Calculations on GaPO4 (Pbca) with hybrid DFT (HSE06) yield a formation energy per atom of -2.2 eV per atom. As measured, GaPO4 (trigonal, P3121) has a formation enthalpy of -1413 kJ/mol.

With DFT (PBEsol), we obtain for tetragonal CsSc2ZrTe2 (P4/mmm) a formation energy per atom of -0.9 eV per atom.

With DFT (r2SCAN), we obtain for orthorhombic NbGa2 (Pnma) a calculated density of 8.01 g/cm³, a formation energy ΔEcp relative to the most competing phases of 0 meV atom⁻¹, an E_coh per atom of 4.41 eV per atom and a N(EF) of 0.33 per eV per atom.

Calculations on hexagonal Al (P63/mmc) with DFT (r2SCAN) yield a shear modulus of 41 GPa and a modulus of elasticity in tension of 108 GPa. Experimentally, Al (Fm-3m) has a shear modulus of 26.1 GPa and a Young's modulus of 70 GPa (bulk).

Calculations on the (11-21) surface plane of hexagonal Ni3N (P6322) with the study of adsorption in BEEF-vdW (on RPBE's structures) yield a σ_BEEF-vdW(ΔE_ads(H)) of 0.09 eV.

With DFT (r2SCAN), we obtain for La2MgNiO6 (R-3) a formation energy per atom of -2.8 eV per atom.

With DFT (r2SCAN), we obtain for orthorhombic Fe4SnSb3 (Amm2) (remark: with most of the surface rearranged) an average surface energy γ_avg of the Wulff particle of 0.19 J/m2, a largest {hkl} Wulff area fraction of 56 %, a Wulff shape flatness of 1.1 and an E_f of a 5 nm nanoparticle of 0.137 eV per atom.

Calculations on rhombohedral Sr3La(BO3)3 (R-3) with hybrid DFT (HSE06) yield a calculated smallest direct band-gap energy Eg,dir of 5.56 eV, a calculated density of 4.29 g/cm³ and a formation energy ΔEcp relative to the most competing phases of 31 meV atom⁻¹.

With derived from HSE06, and from the study of self-trapping (r²SCAN+rVV10, with the carrier's self-interaction removed), with any spin-orbit correction, we obtain for monoclinic K2(SH)(SeH) (Pm) a calculated Eg (incl. any SOC shift) − STH level depth of 1.95 eV.

Calculations on triclinic PdSc15O16(SeO3)8 (P1) with hybrid DFT (HSE06) yield a calculated Eg (with SOC) of 2.77 eV.

Calculations on the (221) surface plane of triclinic Ni2Pd4Cu3In3 (P-1) (NSP calculation) with DFT (r2SCAN) yield a surface formation energy of 1.3 J/m2.

With HSEsol, we obtain for GdAg15Al7[BO3(OH)](BO4)7 (P1) a V/N of 11 Å^3/atom.

With r²SCAN+rVV10, we obtain for tetragonal Hg2SnSe4 (I-4) a formation energy per atom of -0.3 eV per atom.

With DFT (r2SCAN), we obtain for triclinic Lu7AgGe4O20 (P1) a formation energy per atom of -2.8 eV per atom.

With DFT (r2SCAN), we obtain for TaIr3PtAu (C2/m) a magnetic moment of 0.0 μ_B/atom.

With PBEsol ΔSCF, we obtain for tetragonal Sr3SiO5 (P4/ncc) (site: Sr1) a Stokes shift of the Ce³⁺ emission of 0.29 eV.

Calculations on the (100) surface of Ti7MoN8 (Fm-3m) with DFT (r2SCAN) yield a r²SCAN adsorption energy of H of -0.51 eV, a r²SCAN adsorption energy of N of -0.62 eV and a r²SCAN adsorption energy difference ΔE_H* − ΔE_N* of 0.11 eV.

With hybrid DFT (HSE06), we obtain for rhombohedral Sc7AlO12 (R-3) a calculated energy band gap of 6.3 eV.

With DFT (r2SCAN), we obtain for LaZr2N4 (Pnma) a formation energy per atom of -1.5 eV per atom.

Calculations on triclinic BeSi4O9 (P-1) (face: (0 0 1), atoms: as cut) with a search for surface states (r²SCAN) yield a calculated band gap at the surface of 3.47 eV.

With learned potential, on a structure that it relaxed and DFT didn't, we obtain for the (001) surface plane of orthorhombic Ba4La12Ni16Sn29Sb3 (Cmm2) (slab: large) a machine-learning force field (MLFF) adsorption energy ΔE_ads of H at a geometry relaxed only with the MLFF of -0.22 eV, a MLIP adsorption energy of CO at the MLIP-relaxed geometry, without DFT relaxation of -0.29 eV and a MLIP adsorption energy of H relative to that of CO (MLIP-relaxed structure, no DFT relaxation) of 0.08 eV.

With r²SCANh, we obtain for VMoO5 (Pnma) a calculated energy band gap of 1.6 eV. Experiment gives VMoO5 (P4/n) an optical gap of 0.9 eV (direct allowed plot, lower of two edges, photoacoustic spectroscopy).

Calculations on rhombohedral Tl2S3 (R-3m) with r²SCAN+rVV10 yield a shear modulus of 17 GPa and a modulus of elasticity in tension of 45 GPa.

With DFT (r2SCAN), we obtain for D022 NbNi3 a V/N of 12 Å^3/atom. Experimentally, it has a volume of 12.14 Å³/atom (diffraction).

Calculations on the (101) surface plane of monoclinic Ba2PdGa (P21/m) with DFT (r2SCAN) yield a surface formation energy of 0.5 J/m2.

Calculations on LiGdMgN2 (P2/m) with DFT (r2SCAN) yield a shear modulus of 96 GPa and a modulus of elasticity in tension of 230 GPa.

Calculations on tetragonal Cu3Ge (I4/mmm) with DFT (r2SCAN) yield a calculated density of 8.86 g/cm³, a formation energy ΔEcp relative to the most competing phases of 34 meV atom⁻¹, an E_coh per atom of 3.85 eV per atom and a N(EF) of 0.26 per eV per atom.

Calculations on tetragonal KAgHgGeS4 (I-4) with DFT (r2SCAN) yield a magnetic moment of 0.0 μ_B/atom.

With DFT (r2SCAN), we obtain for the (102) surface plane of orthorhombic BaCuSi (Pnma) a surface formation energy of 0.7 J/m2.

Calculations on orthorhombic Rb2WO(O2)F4 (Cmc21) with hybrid DFT (HSE06) yield a calculated smallest direct band-gap energy Eg,dir of 5.03 eV and a calculated Eg (with SOC) of 4.98 eV.

Calculations on the (001) surface plane of tetragonal Tc2Ga3Si (P4mm) with DFT (r2SCAN) yield a surface formation energy of 1.1 J/m2.

With r²SCAN+U, we obtain for trigonal Ca4Fe14O25 (P321) a magnetic moment of 0.5 μ_B/atom.